Ti3Nb3Ge4 (Amm2), -1% equibiaxial strain in (001) by GGA-PBEsol => V/N 15.7 Å3/atom
Pd4Co5Ni (P-6m2) by GGA-PBEsol => V/N 12.3 Å3/atom
Bi2S3 (P21/m) by r²SCAN => V/N 29.3 Å3/atom [lab value: Bi2S3 (Pnma): volume 25.36 Å³/atom (diffraction)]
Mg2Pb3S3Se2 (Imm2), external pressure of 6 GPa by MACE-MPA-0 (machine-learned potential) => V/N 22.6 Å3/atom